BaS3 [Aea2], -1.2% uniaxial strain along [010] by DD-PBE0+SOC -> computed band gap 2.65 eV [measured: BaS3 (P-421m): band gap = 2.6 eV (film, 295 K, optical transmission)]
BaSrLaCa3 [I4/mmm] by GGA-PBEsol -> volume 43.8 Å³/atom
Cr$_4$VZr [F$\bar{4}$3m] by r²SCAN -> formation energy 0.23 eV/atom
RbKNaF3 [Imm2] by r²SCAN -> mean electronic relative permittivity 1.915, long-wavelength refractive index (mean over directions) 1.384
Au$_2$B [P6$_3$/mmc] by DFT-LDA -> density of states within about 0.2 eV of the Fermi level 0.311 states/eV per atom
ZrGe [Fm-3m] by PET-OMAD-S (machine-learned potential) (remark: without LO-TO splitting) -> highest zone-center phonon 249 cm-1
ZnBe$_3$S$_3$Se [P3m1] by r²SCAN -> density 3.385 g/cm³, mean distance to the nearest neighbour 2.156 Å, lattice constant a 3.579 Å, lattice constant c 11.83 Å, mean distance from the Be site to its 4 nearest neighbours 2.176 Å
Au$_2$MgBaSi$_2$ [P$\bar{3}$m1] by GGA-PBEsol -> Poisson's ratio (Hill average) 0.280, longitudinal speed of sound in a polycrystal 4.082 km/s, transverse speed of sound in a polycrystal 2.255 km/s, elastic Debye temperature 270.9 K
RaPbSe₂ [No. 166] by HSE -> volume 34.4 Å³/atom
TiTa4 [R-3m], -3.6% biaxial strain in the (0001) plane, other dimensions held by HSE (remark: without LO-TO splitting) -> highest zone-center phonon 207 cm-1
CuBeP [P6$_3$mc] by r²SCAN -> formation energy -0.18 eV/atom
SrCaPI [R3m] by GGA-PBEsol -> bulk modulus 34 GPa